Measurements on SiO2 (Cc) at ambient pressure find a volume of 14.65 Å³/atom (diffraction). With MACE-MPA-0 (machine-learned potential), we obtain for SiO2 in Cc (at 4 GPa) a volume of 13.7 Å³/atom.

Calculations on Ir2PtNiSi4 in Amm2 (-3.6% biaxial strain in the (010) plane, other dimensions held) with DFT-PBE yield a DOS within ~0.2 eV of EF of 0.300 states/eV per atom.

Calculations on NbSiO4 in I-4m2 with SCAN yield a DOS within ~0.2 eV of EF of 0.535 states/eV per atom.

When MnZn3 (α) is measured, the ordered moment is 2.5 μB (for Mn, neutron diffraction). Calculations on Cu3Au-type MnZn3 with DFT (r2SCAN) (remark: not the ground state) yield a DOS within ~0.2 eV of EF of 0.478 states/eV per atom, an average Fermi velocity of 6.584 10⁵ m/s, a degree of spin polarisation around EF of -44.37 % and a max. atomic spin moment ms of 3.604 μ_B.

Calculations on L12 Mg3Sn with PET-OMAD-S (machine-learned potential) (remark: without LO-TO splitting) yield a highest Γ-point phonon frequency of 250 cm⁻¹.

Calculations on CsHgSb in P63/mmc with DFT-PBE yield a volume of 42.4 Å³/atom.

Calculations on EuHo2S4 in Pnma with PBE+U yield a lattice constant a of 11.98 angstrom, a b of 3.973 angstrom and a length of lattice vector c of 14.29 angstrom.

As measured, InAs (wurtzite, P63mc) has a band gap of 0.48 eV (nanostructure, 10 K, polarized photocurrent spectroscopy). With hybrid DFT (HSE06), we obtain for wurtzite InAs a calculated minimum direct energy gap of 0.500 eV.

Calculations on a sheet of GeSb2Te4 with hybrid DFT (HSE06) (remark: doubtful) yield an ionisation energy of 4.83 eV.

With hybrid DFT (HSE06), we obtain for B1 NdTe a calculated band-gap energy of 0.00 eV.

With DFT-PBE, we obtain for Sc2Hf5ZrN2 in Amm2 a DOS within ~0.2 eV of EF of 0.626 states/eV per atom.

Calculations on hcp Rh in P63/mmc with DFT-PBE (remark: without LO-TO splitting) yield a highest Γ-point phonon frequency of 238 cm⁻¹.

Calculations on HfTi2VO8 in Pmmm (+5.4% shear strain between [010] and [001]) with hybrid DFT (HSE06) yield a magnetization M of 0.08 μ_B/atom.

With HSE06@PBE, we obtain for Ge4N4OS in Cm a calculated band-gap energy of 4.12 eV.

Calculations on AgF2 in P21/c with r2SCAN+rVV10 yield a DOS within ~0.2 eV of EF of 0.496 states/eV per atom.

With DFT-PBEsol, we obtain for CsRbPb2I6 in P4/mmm (at 3 GPa) a volume of 43.1 Å³/atom.

With vdW-DF2, we obtain for Mn2Ni3Zn in P4/mmm a DOS within ~0.4 eV of EF of 0.637 states/eV per atom, a degree of spin polarisation around EF of -31.93 % and a max. atomic spin moment ms of 3.435 μ_B.

With DFT (LDA), we obtain for In3GaAlSb5 in R3m a calculated band-gap energy of 0.00 eV.

With r2SCAN+D3(BJ), we obtain for Al8N5P3 in P3m1 a heat of formation of -0.52 eV atom⁻¹.

With DFT (LDA), we obtain for InAlSb2 in P3m1 (-1% uniaxial strain along [11-20]) a harmonic mean of the directional hole effective masses of 0.103 mₑ, a total energy per atom referenced to zero strain of 0.714 meV/atom and a uniaxial stress σ (positive in tension) of -0.745 GPa.

With DFT-PBE, we obtain for cubic ScPb2TaO6 in Fm-3m a calculated minimum direct energy gap of 2.568 eV.

Calculations on BeLu2P2S in P-6m2 with DFT-PBE yield a heat of formation of -0.98 eV atom⁻¹.

With DFT-PBE, we obtain for vacancy-ordered double perovskite Cs2HfCl6 a volume of 34.4 Å³/atom.

Calculations on a sheet of HfZrS4 (+2% uniaxial strain in its plane, at right angles to a shortest lattice vector) with PBE0@PBE yield an E_vac − E_CBM of 4.45 eV.